* VTlH in I4/mmm, #139: r2SCAN highest magnetic moment on any atom 1.54 μ_B, μ_0M_s 0.00 T, absolute value of the spin polarization at EF 0.00 %, min(E_non-FM) − EFM -122 meV per magnetic atom
* Cr₂GeO₅ in P-1, #2: r2SCAN+U+rVV10 highest magnetic moment on any atom 2.42 μ_B, μ_0M_s 0.00 T, min(E_non-FM) − EFM -29 meV per magnetic atom
* BaLaV₂O₆ in P2, #3: r2SCAN+U highest magnetic moment on any atom 1.38 μ_B, μ_0M_s 0.00 T, min(E_non-FM) − EFM -16 meV per magnetic atom
* Lu₁₂Mo₄Fe₁₈CoAl in P-3m1, #164: r2SCAN highest magnetic moment on any atom 2.59 μ_B, μ_0M_s 0.00 T, absolute value of the spin polarization at EF 0.00 %, min(E_non-FM) − EFM -90 meV per magnetic atom
* CuMnO₂ in C2/c, #15: r2SCAN+U highest magnetic moment on any atom 3.42 μ_B, μ_0M_s 0.00 T, min(E_non-FM) − EFM -2 meV per magnetic atom [observed: CuMnO2 (triclinic low-temperature crednerite (C-1 setting), P-1): ordered moment = 3.03 μB (for Mn, 4 K, neutron powder diffraction)]
* Zr₆MnRu₃Ga₂O₂ in R-3m, #166: r2SCAN highest magnetic moment on any atom 3.34 μ_B, μ_0M_s 0.00 T, absolute value of the spin polarization at EF 0.00 %, min(E_non-FM) − EFM -16 meV per magnetic atom
* YMn₄Fe₈ in Fmm2, #42: r2SCAN highest magnetic moment on any atom 3.61 μ_B, μ_0M_s 1.25 T, absolute value of the spin polarization at EF 31 %, min(E_non-FM) − EFM -84 meV per magnetic atom
* Y₄MoFe₇Si₈ in C2, #5: r2SCAN highest magnetic moment on any atom 2.64 μ_B, μ_0M_s 0.65 T, absolute value of the spin polarization at EF 12 %, min(E_non-FM) − EFM 29 meV per magnetic atom
* Al₂VO₄ in Pma2, #28: r2SCAN+U highest magnetic moment on any atom 2.10 μ_B, μ_0M_s 0.00 T, min(E_non-FM) − EFM -254.8 meV per magnetic atom
* BiCrBPTe6 in P-1: r2SCAN+rVV10 (remark: the magnetic order is undecided) highest magnetic moment on any atom 3.13 μ_B, μ_0M_s 0.12 T, min(E_non-FM) − EFM 0.0 meV per magnetic atom
* HfMoO₄ in P-1, #2: r2SCAN+U (remark: the magnetic order is undecided) highest magnetic moment on any atom 1.32 μ_B, μ_0M_s 0.36 T, min(E_non-FM) − EFM 0.0 meV per magnetic atom
* La₂AlCr₂N₅ in Cmcm, #63: r2SCAN highest magnetic moment on any atom 2.33 μ_B, μ_0M_s 0.54 T, absolute value of the spin polarization at EF 100 %, min(E_non-FM) − EFM 8 meV per magnetic atom
* Mn3Pd7 in C2/m: r2SCAN highest magnetic moment on any atom 4.19 μ_B, μ_0M_s 0.00 T, absolute value of the spin polarization at EF 0.00 %, min(E_non-FM) − EFM -46 meV per magnetic atom
* LaFe₄Si₂ in P6₃/mmc, #194: r2SCAN highest magnetic moment on any atom 2.55 μ_B, μ_0M_s 0.95 T, absolute value of the spin polarization at EF 10 %, min(E_non-FM) − EFM 5 meV per magnetic atom
* Ni(BF4)F2 in P-1: r2SCAN+U highest magnetic moment on any atom 1.05 μ_B, μ_0M_s 0.00 T, min(E_non-FM) − EFM -1 meV per magnetic atom
* NdMnN₂ in Pmmn, #59: r2SCAN (remark: 4f moments left out) highest magnetic moment on any atom 2.90 μ_B, μ_0M_s 0.00 T, min(E_non-FM) − EFM -245 meV per magnetic atom